## tetragonal perovskite KNbO3
DFT-PBE results
remark: without LO-TO splitting
highest Γ-point phonon frequency: 639 cm^-1
measured: KNbO3 (orthorhombic perovskite, Amm2): highest zone-centre phonon 602 cm⁻¹ (ceramic, 300 K, Raman scattering)

## 2H-CSi, -1.5% uniaxial strain along [11-20]
Tersoff (force field) results
strain energy Es: 3.320 meV atom⁻¹
uniaxial tensile stress (negative in compression): -6.844 GPa

## tetragonal Ag2Cl6Sn (space group P4/mnc, no. 128)
MACE-MPA-0 (machine-learned potential) results
formation energy: -0.83 eV atom⁻¹

## rhombohedral GaO6Sc3 (space group R-3, no. 148), at 3 GPa
DFT-PBE results
a: 5.281 Å
length of lattice vector c: 14.62 Å
density: 4.240 g/cm^3
average nearest-neighbor distance: 2.038 Å
shortest Ga nearest-neighbour distance: 2.026 Å
d_max from Ga to its first coordination shell: 2.026 Å

## rhombohedral Al2C3Zr5 (space group R-3m, no. 166), +1.5% uniaxial strain along [11-20]
optB88-vdW results
computed bandgap: 0.00 eV

## Rh2O3(II)-type In2O3
DFT-r2SCAN results
remark: doubtful: it includes the strain energy of another functional's geometry
relative energy E_rel (reference: Ia-3 structure): 38.44 meV atom⁻¹

## α-cristobalite-like CO2, -1.2% biaxial strain in the (001) plane
DFT-PBEsol results
atomic volume: 7.4 Å³/atom
measured: unstrained CO2 (Pa-3): volume 14.82 Å³/atom (150 K, diffraction)

## monoclinic CoFO4S (space group C2/c, no. 15)
DFT-r2SCAN results
maximum local spin moment: 3.110 μB

## trigonal Bi4GeTe7 (space group P-3m1, no. 164)
DFT (LDA) results
remark: doubtful: it includes the strain energy of another functional's geometry
formation energy: -0.17 eV atom⁻¹
measured: formation enthalpy -191 kJ/mol

## triclinic GeN8Si2SnZn4 (space group P1, no. 1), -3% uniaxial strain along [100]
DFT-PBE results
CBM effective mass: 0.23 m0

## monoclinic GeS5Se3Sn3 (space group Pm, no. 6)
DFT-r2SCAN results
hole conductivity effective mass (directional harmonic mean): 0.659 m0

## rutile IrO2
DFT-PBE results
remark: without LO-TO splitting
highest Γ-point phonon frequency: 711 cm^-1
measured: highest zone-centre phonon 752 cm⁻¹ (rutile, Raman scattering)

## TaNbO5 (space group Pm)
PET-OMat-S (machine-learned potential) results
atomic volume: 14.3 Å³/atom

## ClPW, two-dimensional structure
DFT-PBEsol results
average nearest-neighbor distance: 2.453 Å
height difference Δz between the highest and lowest atoms: 3.351 Å
a: 3.114 Å
⟨d⟩ from the Cl site to its 3 NNs: 2.470 Å

## trigonal Ge2InTe5Y (space group P3m1, no. 156)
rev-vdW-DF2 results
a: 4.275 Å
length of lattice vector c: 17.12 Å
density: 6.048 g/cm^3
average nearest-neighbor distance: 2.955 Å
shortest Te nearest-neighbour distance: 2.874 Å
d_max from Te to its first coordination shell: 3.237 Å

## rhombohedral GaInMgO4 (space group R3m, no. 160), +3.6% shear strain between [1-100] and [0001]
DFT (LDA) results
strain energy Es: 3.205 meV atom⁻¹
shear stress: 2.515 GPa

## SrYFe4O7 (space group C2)
PBE+U results
a: 8.746 Å
b-axis length: 9.178 Å
length of lattice vector c: 6.246 Å
angle between the a and c axes of the conventional cell: 133.8 deg

## tetragonal Hf2O8SiTi (space group I-4m2, no. 119)
revPBE results
computed lowest direct band-gap energy E_dir: 3.882 eV

## Al5GaP6 (space group P31m), +0.8% biaxial strain in the (0001) plane
PET-MAD-S 1.6 (machine-learned potential) results
strain energy Es: 1.521 meV atom⁻¹
average of the two in-plane principal stresses (tension taken as positive): 1.477 GPa

## orthorhombic MgTe2Zn (space group Pmc2_1, no. 26)
DFT-PBE results
formation energy: -0.65 eV atom⁻¹

## monoclinic CdO4Zn3 (space group Cm, no. 8), at 12 GPa
DFT-PBE results
a: 11.96 Å
b-axis length: 3.267 Å
length of lattice vector c: 5.643 Å
density: 6.264 g/cm^3
average nearest-neighbor distance: 1.973 Å
shortest Zn nearest-neighbour distance: 1.932 Å

## orthorhombic AsClCuIn (space group I2_12_12_1, no. 24), +2% biaxial strain in the (100) plane
DFT-PBEsol results
d_max from Cu to its first coordination shell: 2.430 Å
ε⊥ (normal to the (100) plane): -2.570 %

## trigonal MgO2Zn (space group P3m1, no. 156)
PBE+D3 results
hole conductivity effective mass (directional harmonic mean): 0.983 m0

## trigonal CuPd3Sn4 (space group P-3m1, no. 164), on the lattice of Au3CuSn4
DFT-r2SCAN results
lowest zone-center optical phonon frequency (negative if imaginary): 42.67 cm^-1